crystal, symmetry, system, functional, remark, result, observed
CoLu2O14S2Te2, #2, -, r2SCAN+U, -, ΔHf -2.1 eV/atom, -
Co3Pd2Ru (0001), #164, -, r2SCAN, "on the first side of (0001), next to Pd", "r²SCAN barrier height ΔE‡ for dissociating adsorbed H2O 1.48 eV; r²SCAN barrier height Eb for dissociative chemisorption of gaseous H2O 0.99 eV; adsorption energy ΔE_ads of H2O dissociated into neighboring fragments, calculated with r2SCAN 0.53 eV; r2SCAN transition-state energy for H2O dissociation 0.99 eV", -
TaNiB2, Cmcm, (151) surface, r2SCAN, -, work function 4.5 eV, -
Ca2IrSi3 (0001), #191, -, r2SCAN, -, surface formation energy 1.2 J m⁻², -
B2MoOs, #44, -, PBEsol, -, mean atomic volume 11 Å^3/atom, -
Ag3AlMgO6Si, #188, "neutral oxygen vacancy (V_{O}), in the oxygen-rich limit", r2SCAN, -, formation energy E_f 4.7 eV, -
Ag3Cs6SbSe4Ta2Te8, #70, -, r2SCAN+rVV10, -, ΔHf -0.8 eV/atom, -
Ca3Ge5Lu2 (0 1 0), #63, -, RPBE, -, O adsorption energy (RPBE) -0.71 eV, -
Cr3MoO6 (11-20), #146, -, r2SCAN+U, -, surface formation energy 2.0 J m⁻², -
AsNa2O6Sb, #74, -, r2SCAN, -, magnetic moment 0.0 Bohr magnetons per atom, -
Mo3O36Sc17Tc, #1, -, r2SCAN, the magnetic order is undecided, maximum local magnetic moment 1.64 μB; μ_0M_s 0.04 T; FM stabilisation energy against the most favourable competing order 0.0 meV per magnetic atom, -
ordered SnSe0.75S1.25, #156, -, HSE06, -, computed band gap Eg 1.7 eV, "SnSe0.75S1.25 (alloy, P-3m1): optical gap = 1.71 eV (300 K, piezoreflectance)"